r2SCAN+D3(BJ)-ATM predicts that C7H5F2NO in #4 (at 4 gigapascals) has a mean atomic volume of 8 A^3/atom. Measurements on C7H5F2NO (P21) at ambient pressure find a volume of 10.34 Å³/atom (123 K, diffraction).
RPA@r2SCAN predicts that Ni3Sb in #221 has a ΔEf of -0.1 eV per atom. As measured, Ni3Sb (δ, Pmmn) has a formation enthalpy of -75.3 kJ/mol.
PBEsol predicts that epsilon-FeSi in P213 (+3% uniaxial strain along [110], other dimensions held) has an elastic strain energy of 12.24 meV per atom and an axial stress under uniaxial loading (tensile positive) of 11.89 GPa.
SCAN+rVV10 gives Pt6InSb in #123 (using the Ni6InSb cell parameters) a mean density of states in a window of roughly ±0.2 eV centred on EF of 0.265 states/eV per atom.
r2SCAN gives Mg4TiSnO8 in #2 a mean atomic volume of 12 A^3/atom.
r2SCAN+D3(BJ) gives CaSn2ZnO4 in #44 a theoretical Eg of 1.7 eV.
HSE06@PBE gives GaAl5P6 in #157 (+1% strain along [11-20], no Poisson relaxation) a theoretical Eg^dir of 2.908 eV.
r2SCAN+D3(BJ) gives C20H14P2O2 in P-1 (remark: doubtful: the cell isn't fully relaxed) a ΔEf of -0.1 eV per atom.
revTPSS gives Pb3SiO in Pm-3m a theoretical Eg of 0.0 eV.
SOGGA gives SrGeBr6 in R-3m a mean atomic volume of 36 A^3/atom.
PET-OMat-S (machine-learned potential) gives Ru2Pt2PdMn2Ni in #12 (remark: without LO-TO splitting) a highest Γ-point phonon frequency of 247 cm^-1.
PBEsol predicts that Ni4Al5 in #2 has a ΔEf of -0.5 eV per atom.